DFT results

With PBE0, we obtain for Mg3ZnO4 (space group Cmmm) a calculated smallest direct gap of 5.757 eV.
With GW (G0W0@PBE), we obtain for TiO2 (space group P4_2/nmc) a calculated smallest direct gap of 3.907 eV. Experiment gives TiO2 (anatase, I41/amd) a smallest direct gap of 3.98 eV (experiment quoted from earlier work).